CrGe₂F₆ (P1̄), atomically thin sheet, 2 layers / HSE06 / max. atomic spin moment m_s: 3.754 μB
Cd5Se3Te2 (I-4m2), (100) surface, 8.8 Å film / HSE06 / mean nearest-neighbour distance: 2.652 angstrom / slab thickness d between the centres of the outermost atoms: 7.782 angstrom / smallest interatomic separation: 2.598 angstrom
Cu2ZnSiS4 (Pmn21), Pd substituting for Zn, 1 in 4 / PET-OMat-S (machine-learned potential) / substitution energy E_sub: 1.7 eV
Ga₂Al₂PAs₃ (Pmm2) / r2SCAN+D3(BJ) / E_f: -0.5 eV atom⁻¹
Ta₆Mo, film with its surfaces parallel to the (101̄1) planes, about 8 Å thick ({653} on the underlying cubic axes), with Nb for the outermost Ta / r²SCAN / work function Φ: 3.8 eV
CrGe₂ (Pnma) / GGA-PBEsol / compression modulus: 160 GPa
Mn₁₂W₂CrFe (Imm2) / r²SCAN (remark: doubtful) / DOS near E_F (about ±0.4 eV): 0.819 states/eV per atom / spin polarisation in the vicinity of the Fermi level: 18.33 % / max. atomic spin moment m_s: 3.620 μB
Au6CuIn2 (P42/mnm), (110) surface, 12.5 Å film / HSE06 (remark: doubtful: it includes the strain energy of another functional's geometry) / E_surf: 0.9 J m⁻²
K2TeBr4I2 (I4/m), neutral I-on-Te antisite, 36-atom cell / HLE16 / calculated maximum gap around the Fermi energy: 0.736 eV / calculated highest occupied to lowest unoccupied eigenvalue gap: 0.736 eV
La₂Ir₄NiGe₃ (P4̄m2), Ag_Ir center (site 2 of 3), 1 in 12 / r²SCAN / a-axis length: 4.228 angstrom / cell parameter along the c axis: 10.33 angstrom / average bond length at the dopant site (4 nearest neighbors): 2.599 angstrom / ΔV_atom/V_atom: 0.982 %
Cd₂Hg₂SSe₃ (R3m), Se_S× center, 32-atom cell, from the pure elements / MACE-MPA-0 (machine-learned potential) / energy of formation: -0.1 eV
LaAl₂Ge₂, film with its surfaces parallel to the (112̄0) planes, about 8 Å thick, with Y for the outermost La / r²SCAN / calculated E_gap: 0.0 eV
Co₄NiCu (P6̄), Co_Ni× center, 36-atom cell / r²SCAN / DOS near E_F (about ±0.4 eV): 0.770 states/eV per atom / spin polarisation in the vicinity of the Fermi level: -64.02 % / net spin magnetisation per cell: 50.07 μB / max. atomic spin moment m_s: 1.974 μB
LaPdGa₂Ge (C2) / r²SCAN / atomic volume: 20 Å³/atom
H₄CoO₂Br₂ (C2/m), S_Br center, 1 in 6 / PBEsol+SOC / net spin magnetisation per cell: 5.997 μB / max. atomic spin moment m_s: 2.465 μB / magnitude of the largest atomic orbital magnetic moment: 0.190 μB
Ga₂Al₂BAs₅ (R3m), B_Ga× center (site 1 of 2), 40-atom cell, from the pure elements / WC (remark: doubtful: it includes the strain energy of another functional's geometry) / energy of formation: 1.1 eV
NbPtGe (Pnma) / HSE06 / calculated E_gap: 0.0 eV [measured: band gap = 0 eV (metallic, no gap)]
VMo2S4 (P-1), Ti substituting for V, 1 in 4 / GGA-PBEsol / substitution energy E_sub: -0.9 eV
MgAg₂TiSe₄ (I4̄), (100) face, 14.8 Å film / HISS / calculated E_gap: 2.0 eV
SrLaAuSTe2 (Cmcm), (010) surface, 14.4 Å film / r²SCAN / ionization potential (IP): 3.8 eV
Ba2AlTe4 (P21/m), Br substituting for Te (site 1 of 3), 1 in 16 / LDA (remark: doubtful: it includes the strain energy of another functional's geometry) / substitution energy E_sub: -0.9 eV
Ba₂Cd (I4/mmm), Al_Cd center, 1 in 9 / rev-vdW-DF2 (remark: doubtful: it includes the strain energy of another functional's geometry) / substitution energy E_sub: 0.4 eV
ScHfTaO₆ (P4₂nm), V_Sc× center, 36-atom cell, from the pure elements / r2SCAN+D3(BJ) (remark: doubtful: it includes the strain energy of another functional's geometry) / energy of formation: 15.3 eV
silicon telluride (Si₂Te₃) (P3̄1m), atomically thin sheet, 2 layers / HSE06 / calculated E_gap: 0.0 eV [measured: bulk Si2Te3 (P-31c): band gap = 2.2 eV]